Simulation summary

According to PBEsol, Ti3Ga (space group I4/mmm) (+1% biaxial strain in the (001) plane) has a volume of 15.9 Å³/atom. Experiment gives unstrained Ti3Ga (P63/mmc) a volume of 16.54 Å³/atom (diffraction).